Computed values

1. AuPd₂InSn₂ (space group P3̄m1, trigonal): PET-MAD-S 1.6 (machine-learned potential) volume 20.0 Å³ per atom
2. PbTe (space group P63/mmc): SevenNet-l3i5 (machine-learned potential) volume 35.5 Å³ per atom; vs measured: PbTe (Fm-3m): volume = 29.18 Å³/atom (diffraction)